| Formula | Space group | Case | Theory | Result | experiment |
|---|---|---|---|---|---|
| tetragonal samarium ruthenium silicide (Sm2Ru3Si5) | P4/mnc | Mössbauer hyperfine parameters of 99Ru | DFT-r2SCAN | mean isomer shift against Ru metal -0.32 mm/s | - |
| Ti6Al2Ge | P-62m | - | DFT-r2SCAN | mean Bader charge (Ti) 0.85 e; mean Bader charge (Al) -1.53 e; mean Bader charge (Ge) -2.05 e | - |
| Ba6Rh2IBr3 | C2/m | - | r2SCAN+rVV10 | calculated band gap 0.0 eV | - |
| Mg4Mo2O9 | C2/c | - | r2SCAN+U | Curie temperature 18 K; mean field temperature 36 K; Curie Weiss temperature 36 K; magnon bandwidth 34 meV; spin wave stiffness 36 meV Å²; exchange stiffness 0.18 pJ/m | - |
| tetragonal calcium rhodium gallium germanide (Ca2Rh5Ga2Ge) | P4/mbm | - | DFT-r2SCAN | permittivity at 633 nm (ε1) 2.4; permittivity at 633 nm (ε2) 18 | - |
| monoclinic BaAg2GeF8 | P2/m | - | DFT-r2SCAN | r2SCAN gap without the coupling 2.34 eV | - |
| orthorhombic lanthanum indium nitride (La4InN) | Cmcm | - | DFT-r2SCAN | states at the Fermi level 0.75 per eV per atom | - |
| orthorhombic strontium gold antimonide (Sr2Au3Sb) | Fmmm | - | DFT-r2SCAN | mean Bader basin volume (Sr) 19.3 Å³; mean Bader basin volume (Au) 29.8 Å³; mean Bader basin volume (Sb) 33.4 Å³ | - |
| monoclinic Y4PtTe2S | P2/m | - | r2SCAN+rVV10 | states at Fermi level with spin-orbit coupling 0.49 per eV per atom | - |
| monoclinic silver chromium oxide (AgCrO4) | P2_1/c | - | DFT-r2SCAN | mean Bader basin volume (Ag) 15.8 Å³; mean Bader basin volume (Cr) 7.3 Å³; mean Bader basin volume (O) 15.3 Å³ | - |
| monoclinic nickel aluminum chloride (NiAl2Cl8) | C2/c | - | r2SCAN+U+rVV10 | electron density of states mass 20 m_e; effective density of conduction states at 300 K 2.2e+21 per cm³; distance to the next conduction band of its spin 0.00 eV; hole mass 6.7 m_e; hole density of states mass 6.3 m_e; effective density of valence states at 300 K 4e+20 per cm³ | - |
| orthorhombic V4Ru3Ir intermetallic | Pmmm | - | DFT-r2SCAN | Curie temperature 575 K; mean field temperature 681 K; Curie Weiss temperature 680 K; magnon bandwidth 703 meV | - |
| tetragonal Ti9ZnGa2 intermetallic | P4/mmm | - | DFT-r2SCAN | mean Bader charge (Ti) 0.55 e; mean Bader charge (Zn) -1.58 e; mean Bader charge (Ga) -1.71 e | - |
| Rh6PtAl | C2/m | - | DFT-r2SCAN | calculated band gap 0.0 eV | - |
| rhombohedral strontium neptunium oxide (Sr3NpO6) | R-3 | - | r2SCAN+U | electrons per atom (filled shells, Np 6d) 1.7; band centre from the valence band top (filled shells, Np 6d) -2.69 eV; electrons per atom (filled shells, Np 5f) 3.5; band centre from the valence band top (filled shells, Np 5f) -1.10 eV; electrons per atom (filled shells, O 2p) 4.9; band centre from the valence band top (filled shells, O 2p) -1.58 eV | - |
| triclinic sodium osmium bromide (NaOs2Br8) | P-1 | - | r2SCAN+rVV10 | calculated band gap 0.3 eV | - |
| orthorhombic francium lanthanum mercury selenide (FrLaHgSe3) | Cmcm | - | r2SCAN+rVV10 | calculated least direct gap 1.79 eV; calculated band gap with spin-orbit coupling 1.67 eV; calculated least direct gap with spin-orbit coupling 1.67 eV | - |
| cubic rubidium uranium plutonium sulfide (Rb4U3PuS12) | Im-3m | - | r2SCAN+rVV10 | nearest neighbours (U–S) 2.54 Å; nearest neighbours (Pu–S) 2.65 Å; nearest neighbours (Rb–S) 3.67 Å | - |
| tetragonal Mn(BH4)2 | P-4n2 | - | DFT-r2SCAN | volume 8 Å³/atom | volume = 8.51 Å³/atom (295 K, diffraction) |
| LaTiTa3O11 | C2 | - | DFT-r2SCAN | nearest neighbours (Ti–O) 1.85 Å; nearest neighbours (Ta–O) 1.90 Å; nearest neighbours (La–O) 2.43 Å | - |
| orthorhombic aluminum tungsten oxide (AlWO4) | Cmmm | - | r2SCAN+U | elastic constant (C11) 653 GPa; elastic constant (C12) 52.4 GPa; elastic constant (C13) 102 GPa; elastic constant (C22) 450 GPa; elastic constant (C23) 249 GPa; elastic constant (C33) 345 GPa | - |
| triclinic C12H12Dy2N2O16 | P-1 | - | r2SCAN+rVV10 | bulk modulus 35 GPa | - |
| tetragonal BaPd2GeSb | P4/nmm | - | DFT-r2SCAN | states at the Fermi level per eV per atom of its element (Ba 5d) 0.51; states at the Fermi level per eV per atom of its element (Pd 4d) 0.33; states at the Fermi level per eV per atom of its element (Ge 4s) 0.070; states at the Fermi level per eV per atom of its element (Ge 4p) 0.52; states at the Fermi level per eV per atom of its element (Sb 5s) 0.031; states at the Fermi level per eV per atom of its element (Sb 5p) 0.68 | - |
| ScHfC | Pmmn | - | DFT-r2SCAN | reflectance (450 nm) 32 %; reflectance (550 nm) 43 %; reflectance (633 nm) 44 %; reflectance (650 nm) 45 % | - |
| hexagonal NiCN2 | P6_3/mmc | - | DFT-r2SCAN | electron density of states mass 6.5 m_e; effective density of conduction states at 300 K 4.2e+20 per cm³; distance to the next conduction band of its spin 0.19 eV; hole mass 0.87 m_e; hole density of states mass 2.4 m_e; effective density of valence states at 300 K 9.1e+19 per cm³ | - |
| orthorhombic Sr3Ni2CmO8 | Amm2 | - | r2SCAN+U | states at Fermi level with spin-orbit coupling 0.23 per eV per atom | - |
| CaMg8Zn4 | I4/mmm | - | DFT-r2SCAN | plasma frequency 5.25 eV; rms Fermi velocity 8.08 ×10⁵ m/s; resistivity times mean free path 15.4 ×10⁻¹⁶ Ω m²; lowest plasma frequency 4.87 eV; highest plasma frequency 5.95 eV; resistivity times mean free path along best axis 13.0 ×10⁻¹⁶ Ω m² | - |
| tetragonal PdAu6 intermetallic | P4/mmm | - | DFT-r2SCAN | nearest neighbours (Au–Au) 2.80 Å; nearest neighbours (Pd–Au) 2.82 Å | - |
| monoclinic CsReOF6 | P2_1/c | - | DFT-r2SCAN | calculated least direct gap 3.67 eV; calculated band gap with spin-orbit coupling 3.53 eV | - |
| tetragonal SrSc4Au5 intermetallic | P4/mmm | - | DFT-r2SCAN | interband ε2 (0.5 eV) 111; interband ε2 (0.75 eV) 42; interband ε2 (1 eV) 15; interband ε2 (1.25 eV) 9.1; interband ε2 (1.5 eV) 6.7; interband ε2 (2 eV) 6.5 | - |
| cubic Ru2HfGa intermetallic | Fm-3m | - | DFT-r2SCAN | reflectance (450 nm) 33 %; reflectance (550 nm) 52 %; reflectance (633 nm) 47 %; reflectance (650 nm) 45 % | - |
| MnAmTeO6 | C2/c | - | r2SCAN+U | electron mass (along b) 4.8 m_e; electron mass (at 10° from the normal to the ab plane) 6.2 m_e; electron mass (at 10° from a) 10 m_e | - |